HISS gives Ru3Co2Ni2 (Cm, No. 8) a magnetization M of 1.46 μ_B/atom.
hybrid DFT (HSE06) gives Sc5TiIn6 (Immm, No. 71) a magnetization M of 0.31 μ_B/atom.
hybrid DFT (HSE06) predicts that a (010) thin film of Co2Pt2NiAl (slab thickness of about 7 Å, indexed in the ordered cell, Al atoms nearest the surface replaced with Fe) has a magnetization M of 1.20 μ_B/atom.
optPBE-vdW gives the (110) surface of Nb2MoCo (Fm-3m, No. 225) (slab thickness = 8.8 Å) a magnetization M of 0.14 μ_B/atom.
hybrid DFT (HSE06) predicts that the (101) surface of Fe2CoB2 (P4/mbm) (3.8 Å film) has a magnetization M of 1.41 μ_B/atom.
LDA+U gives the (11-20) surface of Ta2VO6 (P-31m, No. 162) (slab thickness = 5.2 Å) a magnetization M of 0.33 μ_B/atom.
optPBE-vdW predicts that PrNiGe2 (Cmcm, No. 63) has a magnetization M of 0.54 μ_B/atom. Experiment gives PrNiGe2 (Cmcm) a saturation moment per atom of 0.6375 μB (along b, 5 K, SQUID magnetometry at 5 T along the easy b axis).
HISS predicts that a (100) thin film of silver nickelate (AgNiO2) (slab thickness of about 10 Å, indexed in the ordered cell, O atoms nearest the surface replaced with S) has a magnetization M of 0.25 μ_B/atom.
DFT-PBEsol gives the (100) surface of Mn5Fe2 (C2/c, No. 15) (slab thickness = 10.7 Å) (remark: doubtful) a magnetization M of 0.18 μ_B/atom.
DFT-PBEsol gives MnFeAl (P4/nmm) a magnetization M of 0.59 μ_B/atom.
hybrid DFT (HSE06) gives the (100) surface of MnAl (Pmma) (8.5 Å film) a magnetization M of 1.74 μ_B/atom.
DFT (r2SCAN) predicts that the (0001) surface of Mn3Sn (P63/mmc, No. 194) (slab thickness = 6.4 Å) has a magnetization M of 2.43 μ_B/atom.
hybrid DFT (HSE06) predicts that L12 CrPt3 (Pm-3m) has a magnetization M of 0.66 μ_B/atom. In experiments on it, the saturation moment per atom is 0.545 μB (Cu3Au type, 0 K, ordered state).
DFT-PBEsol predicts that Mn4Rh3AuSb4 (P-43m, No. 215) has a magnetization M of 1.20 μ_B/atom.
DFT-PBEsol predicts that a (110) thin film of TmTl (around 11 Å in thickness) has a magnetization M of 0.64 μ_B/atom.
rVV10 predicts that HfZrVTe6 (R3) has a magnetization M of 0.17 μ_B/atom.